Simulation summary

DFT (PBEsol) run on rock-salt caesium hydride finished: volume = 31 Å³/atom [expt.: volume 32.40 Å³/atom (diffraction)]